Computed values

- HfZrSe4 (P21/m), (010) surface, 5.9 Å film: PBE ionization energy 5.01 eV
- monoclinic HfSSe (P2/m), nanosheet, layer count 1: optB88-vdW ionization energy 6.09 eV
- δ-GaSe, nanosheet, layer count 1: PBE+D4 ionization energy 5.84 eV; vs observed: GaSe (P-6m2): ionisation energy 5.4 eV (ultraviolet photoemission in ultrahigh vacuum)
- GaSb, (110) slab, with a thickness of about 9 Å: HSE06@PBE ionization energy 4.81 eV